DFT results

TiPd2Zn [P4/mmm] by TM -> density of states within about 0.2 eV of the Fermi energy 0.900 states/eV per atom, mean Fermi velocity ⟨v_F⟩ 2.710 10⁵ m/s
W2RuCuAl8 [No. 149] by PBEsol -> K_0 151 GPa
1T-tantalum disulfide [No. 164], (0001) biaxial strain, ε = +1.2% by r2SCAN+D3(BJ) (remark: without LO-TO splitting) -> highest optical phonon frequency at Γ 376 1/cm [experimental value: unstrained TaS2 (2H, P63/mmc): highest zone-centre phonon 400 cm⁻¹ (Raman spectroscopy)]
GeSi2 [No. 164] by PBEsol on HSE06 bands + SOC (remark: doubtful) -> basal-plane μ_p at 300 K 1446 cm²/(V s), in-plane averaged hole mobility μ_h (strained plane, T = 300 K) 1446 cm²/(V s)
HgB2C8N8 [No. 164], (0001) biaxial strain, ε = -3% by HSE06+D3 -> a 7.596 Å, unit-cell parameter c 6.119 Å, ρ_calc 2.337 g/cc, average nearest-neighbor distance 1.257 Å, shortest bond length from N to its first coordination sphere 1.148 Å, largest N–ligand distance in the first coordination shell 1.153 Å [experimental value: unstrained HgB2C8N8 (P-3m1): a = 7.817, c = 6.017 Å]
Y2Sc6O [Fm-3m] by HSE06 -> density of states within about 0.2 eV of the Fermi energy 1.217 states/eV per atom
Mg5S4Te [I-4] by PBEsol -> formation energy from the elements -1.28 eV per atom
Ba2LaTaO6 [No. 148], -3% biaxial strain parallel to (0001), zero out-of-plane strain by PBEsol -> lowest Γ-point phonon frequency excluding acoustic modes (imaginary reported as negative) -65.59 1/cm, orientationally averaged electronic relative permittivity ε_r,∞ 4.783, n_avg (long-wavelength limit, mean over directions) 2.187, refractive index difference n_e − n_o -0.035
ZrGaAl [No. 129] by MACE-MPA-0 (machine-learned potential) (remark: without LO-TO splitting) -> highest optical phonon frequency at Γ 294 1/cm
Ga2STe2 [No. 9] by WC (remark: doubtful: it includes the strain energy of another functional's geometry) -> formation energy from the elements -0.38 eV per atom
TiW2Pt2Al3 [No. 99] by HSE06 -> calculated band-gap energy 0.00 eV
tantalum diselenide [No. 166], (0001) biaxial strain, ε = +1% by optB88-vdW -> density of states within about 0.2 eV of the Fermi energy 0.620 states/eV per atom, mean Fermi velocity ⟨v_F⟩ 4.373 10⁵ m/s, strain energy 2.266 meV/atom, average in-plane stress (σ_xx + σ_yy)/2 (tensile > 0) 1.431 GPa
Sr2ZnSe2F2 [No. 115], lattice fixed to that of Sr2ZnTe2F2 by HSE06 (remark: without LO-TO splitting) -> highest optical phonon frequency at Γ 264 1/cm
MoNi4 [No. 87] by r2SCAN -> formation energy from the elements -0.04 eV per atom
HgGa4Sb4Te [No. 160], uniaxially strained by +1% along [11-20] by r2SCAN (remark: doubtful: differences from other cells or methods may come from unequal k-meshes, smearings or other settings) -> lowest Γ-point phonon frequency excluding acoustic modes (imaginary reported as negative) 20.88 1/cm
MgNi2Al [No. 225] by SG4 -> lowest Γ-point phonon frequency excluding acoustic modes (imaginary reported as negative) 163.8 1/cm
NaBiHf2O6 [No. 44] by r2SCAN -> a 5.768 Å, cell length b 7.956 Å, unit-cell parameter c 5.748 Å, ρ_calc 8.624 g/cc, average nearest-neighbor distance 2.117 Å
Sr2AgMg [No. 38] by HSE06 -> formation energy from the elements -0.14 eV per atom
NbNiAl [No. 216] by r2SCAN -> ρ_calc 6.253 g/cc, average nearest-neighbor distance 2.488 Å, a 5.746 Å, average distance from the Al site to its 4 nearest neighbors 2.488 Å
MoZn3 [No. 25] by PBEsol -> density of states within about 0.2 eV of the Fermi energy 0.383 states/eV per atom, mean Fermi velocity ⟨v_F⟩ 4.375 10⁵ m/s, G_VRH 31.86 GPa, E_VRH 88.58 GPa, direction-averaged ω_p 3.969 eV, product of resistivity and electron mean free path, averaged over directions 16.09 10⁻¹⁶ Ω m²
kesterite Cu2ZnGeS4 [I-4], +3% biaxial strain in the (110) plane by MACE-MPA-0+D3(BJ) (machine-learned potential) -> lowest Γ-point phonon frequency excluding acoustic modes (imaginary reported as negative) 76.25 1/cm
ordered Si0.5Ge0.375Sn0.125 [No. 8] by PET-OMAD-S (machine-learned potential) -> volume 23.4 A^3/atom
HfCo4Pt [F-43m] by RPA@PBEsol (remark: doubtful: it includes the strain energy of another functional's geometry) -> formation energy from the elements -0.37 eV per atom
rubidium ozonide [No. 4] by MACE-MPA-0 (machine-learned potential) (remark: doubtful: it relaxed to a cell whose proportions differ from the given one's by over 8%) -> lowest Γ-point phonon frequency excluding acoustic modes (imaginary reported as negative) 46.89 1/cm